Crystal & Symmetry & System & measured & Functional & Remark & Formation energy [eV per atom] \\
\hline
Cu2SnS3 (copper tin sulfide) & Cmc21, no. 36 & - & Cu2SnS3 (Cc): formation enthalpy = -263.8 kJ/mol (powder, measured enthalpy of 2CuS + SnS reaction) & PBEsol+D3 & - & -0.43 \\
intermetallic ZrPdCu4 & F-43m, no. 216 & - & - & r2SCAN+rVV10 & - & -0.35 \\
Mg3Ir2ZnSi2 (magnesium iridium zinc silicide) & P3m1, no. 156 & - & - & MS-PBEl & - & -0.50 \\
IrPtAl2 & Cmmm & - & - & r2SCAN+SOC & - & -0.98 \\
Mg2TiO4 (magnesium titanium oxide) & P-3m1, no. 164 & - & Mg2TiO4 (Fd-3m): formation enthalpy = -2165 kJ/mol, or -3.2056 eV/atom (298 K) & BEEF-vdW & - & -2.90 \\
V2MoCu & P4/mmm & - & - & MS-B86bl & doubtful: it includes the strain energy of another functional's geometry & 0.04 \\
Nb5Mo3 & P4/mmm & - & - & HSE & - & -0.12 \\
Ta3W6NbCo2 & Immm & - & - & LDA & doubtful: it includes the strain energy of another functional's geometry & 0.08 \\
ZnCd2STe2 & C222, no. 21 & - & - & r²SCAN & - & -0.52 \\
intermetallic Fe2Mn2Al & R-3m, no. 166 & - & - & GGA-PBEsol & - & -0.09 \\
Ta5ZrC3 & P3m1 & - & - & r2SCAN+D3(BJ)-ATM & - & -0.71 \\
Zr2ZnSi2 (zirconium zinc silicide) & C2/c, no. 15 & - & - & revTPSS & doubtful: it includes the strain energy of another functional's geometry & -0.85 \\
BaCa8As6 (barium calcium arsenide) & R-3, no. 148 & - & - & optB88-vdW & doubtful: it includes the strain energy of another functional's geometry & -1.22 \\
La2IrRh & Fm-3m & - & - & rMS-RPBEl & - & -0.54 \\
Mn2Fe4Al3In3 & I4/mmm & - & - & GGA-PBEsol & - & 0.09 \\
Sr4ZnTl & P4/mmm & - & - & MACE-MPA-0 (machine-learned potential) & - & -0.22 \\
Sr2CdMoO6 & I4/m & - & - & r²SCAN & - & -2.50 \\
intermetallic Fe5NiGa2 & I4/mmm, no. 139 & - & - & LDA & doubtful: it includes the strain energy of another functional's geometry & -0.11 \\
BeZn2Te3 (beryllium zinc telluride) & Imm2, no. 44 & - & - & r²SCAN & - & -0.52 \\
IrO2 & P42/mnm & - & formation enthalpy = -0.836 eV/atom (tetragonal) & HSE & doubtful: it includes the strain energy of another functional's geometry & -0.76 \\
SrCaCl4 (strontium calcium chloride) & P4/mmm, no. 123 & 1 + 1 superlattice & - & r²SCAN & - & -2.76 \\
Ti3AlN4 (titanium aluminum nitride) & Pm-3m, no. 221 & - & - & PET-OMAD-S (machine-learned potential) & - & -1.73 \\
In2AlNAs2 & I-4m2, no. 119 & - & - & GGA-PBEsol & - & -0.09 \\
Ta2CrFe & P4/mmm & - & - & HSE & doubtful & 0.20 \\